Calculated properties

Formula	Symmetry	Case	Method	Remark	Result	experiment
tetragonal La2MgSiO6	I4/m	-	r2SCAN	-	computed smallest direct gap 4.154 eV	-
tetragonal V2ZrTiSi2	I4mm	-	MACE-MPA-0 (machine-learned potential)	-	volume 15.4 Å³/atom	-
cubic AlCuMo6	Pm-3	-	HSE06	doubtful	density of states within about 0.2 eV of the Fermi level 0.346 states/eV per atom	-
monoclinic Al3InP2Sb2	Cm	biaxial ε∥ = -1%, (001) plane	LDA	-	energy relative to the unstrained cell 1.809 meV/atom; mean in-plane stress, positive in tension -1.147 GPa	-
tetragonal ordered CaSe0.8Te0.2	I4/m	biaxial ε∥ = -3%, (001) plane	PBEsol	-	volume 25.1 Å³/atom	-
tetragonal InHCl	I4/mmm	at a pressure of 4 GPa	G0W0+BSE	-	binding energy of the lowest direct exciton 0.443 eV; refractive index at 589 nm with excitons 2.513	-
hexagonal Ag5Si	P-62m	-	PBEsol	-	bulk modulus 119 GPa	-
quaternary Heusler SnNiCoMn	-	-	HSE06	without LO-TO splitting	top optical phonon 231 cm-1	-
tetragonal VNbCl6	I4/mmm	-	HSE06	not the ground state	energy of formation -1.43 eV/atom	-
tetragonal HfY2LaO	P4/mmm	-	SCAN	-	density of states within about 0.2 eV of the Fermi level 0.996 states/eV per atom	-
3R-MoS2	R3m	+3% uniaxial strain along [11-20], other dimensions held	HSE06+D3(BJ)	-	computed smallest direct gap 1.995 eV	-
tetragonal AlBN2	P-4m2	-	PBEsol	-	lowest optical phonon at the zone centre (negative if imaginary) 423.4 cm⁻¹; mean lattice thermal conductivity at 300 K 112.4 W/(m K); lattice thermal conductivity across the c axis at 300 K 120.6 W/(m K); mean lattice thermal conductivity at 300 K with a single isotope of each element 115.1 W/(m K)	-
bcc Mo	-	+1% [110] uniaxial strain	LDA	-	volume 15.2 Å³/atom	unstrained Mo (Im-3m): volume 15.58 Å³/atom (diffraction)
Sc6SiGeC2	Fm-3m	-0.8% biaxial strain in the (001) plane	PBEsol	-	density of states within about 0.2 eV of the Fermi level 0.451 states/eV per atom; energy relative to the unstrained cell 2.019 meV/atom; mean in-plane stress, positive in tension -2.455 GPa	-
RbLiGa2S4	I-4	+1% biaxial strain in the (100) plane	r2SCAN	without LO-TO splitting	top optical phonon 365 cm-1	-
monoclinic CaO2	C2/c	-	SevenNet-0 (machine-learned potential)	-	highest zone-centre vibration of the computed cell 841.4 cm⁻¹	-
monoclinic Sc2Si2O7	P21/c	-	SevenNet-0 (machine-learned potential)	-	energy of formation -3.20 eV/atom	-
triclinic Al2Au2Se3S	P1	-	HSE06	-	energy of formation -0.65 eV/atom	-
Cu4Ta3NbO12	C2	-	HSE06	-	volume 14.1 Å³/atom	-
BiScO2S	P4mm	-	PBEsol	-	static permittivity 78.2	-
Sn2TiSiO6	R3	-	r2SCAN+rVV10	-	hole mass (harmonic mean over directions) 0.434 m_e	-
Ta4CO	C2/m	-	PBEsol	without LO-TO splitting	top optical phonon 671 cm-1	-
Ti6AgTe2	P-62m	-	HSE06	-	computed band gap 0.00 eV	-
Ga4Pb	I4/m	-	PBEsol	doubtful	density of states within about 0.2 eV of the Fermi level 0.402 states/eV per atom	-
tetragonal Hf5BN4	I4/m	-	PBEsol	-	bulk modulus 259 GPa	-
orthorhombic TiZrHf2O8	Cmm2	biaxial ε∥ = +1.2%, (001) plane	r2SCAN	-	energy relative to the unstrained cell 4.002 meV/atom; mean in-plane stress, positive in tension 4.349 GPa	-
orthorhombic ordered Sc0.5Ga0.5N	Amm2	constrained to the ScInN2 lattice	PBE0	-	computed band gap 1.75 eV	-
rhombohedral NbCsO3	R3m	-	PBEsol	-	lowest optical phonon at the zone centre (negative if imaginary) 154.3 cm⁻¹; mean electronic relative permittivity 4.973; long-wavelength refractive index (mean over directions) 2.230; birefringence (extraordinary less ordinary index) -0.189	-
rhombohedral Zn2PdSr	R3m	-	PBEsol	-	bulk modulus 55 GPa	-
rhombohedral SrAg4P2	R-3m	-	HSE06	-	lowest optical phonon at the zone centre (negative if imaginary) 41.04 cm⁻¹	-
CsKSe	P4/nmm	on the lattice of CsKS	PBEsol	-	computed band gap 2.38 eV	-
tetragonal SnMgAu2Sr	I-4m2	-	PBEsol	-	bulk modulus 67 GPa	-